crystal  symmetry  case  functional  remark  result  experimental value
Mo4Ti3  I4/mmm, tetragonal  -  PET-OMat-S (machine-learned potential)  -  average volume per atom 16 A^3/atom  -
cubic perovskite SrTaO3  Pm-3m  +4.5% biaxial strain in the (110) plane  r²SCAN+SOC  -  calculated band gap E_g 0.0 eV  -
Hg2MgSSe2  P3m1, trigonal  -  HSE06  doubtful: it includes the strain energy of another functional's geometry  formation energy -0.5 eV/atom  -
Hf2NbS10Zr2  P3m1, trigonal  at 1 gigapascals  rev-vdW-DF2  -  electronic DOS in a window of about ±0.4 eV centered on the Fermi energy 0.215 states/eV per atom  -
As3Ge2PZn2  Amm2, orthorhombic  -  HSE06  doubtful: it includes the strain energy of another functional's geometry  energy per atom referenced to the C2 atomic arrangement 79.95 meV atom⁻¹  -
LaYMgAl  P4mm  on the lattice of LaYAgAl  PBEsol  doubtful  Fermi-surface average of v_F 2.259 10⁵ m/s  -
CdPb2S4Sn  P4/mmm, tetragonal  -  r2SCAN  doubtful: the gap is so narrow that the bands may be crossed or inverted  calculated band gap E_g 0.1 eV  -
C3Ta3W2Zr  P3m1, trigonal  -  r2SCAN  -  average volume per atom 14 A^3/atom  -
Se3SnTh  P2_1/m, monoclinic  -  HSE06  -  formation energy -1.3 eV/atom  -
Ta15Ti  Pm-3m, cubic  -  PET-OMat-S (machine-learned potential)  -  lowest Γ-point phonon frequency excluding acoustic modes (imaginary reported as negative) 71.86 cm^-1  -
tetragonal SeTl  -  -  r2SCAN  -  a-axis length 8.146 Å; c-axis lattice parameter 7.084 Å; calculated density 8.007 g/cm^3; mean nearest-neighbor separation 2.897 Å  a = 8.03, c = 7.014 Å, density = 8.2 g/cm³ (tetragonal)
NpIr2Si2  P4/nmm  +2.25% uniaxial strain along [001], other dimensions held  PBEsol  not the ground state  mean nearest-neighbor separation 2.549 Å; shortest bond length from Np to its first coordination sphere 3.100 Å; longest Np–X distance (X = first-shell neighbor) 3.287 Å  -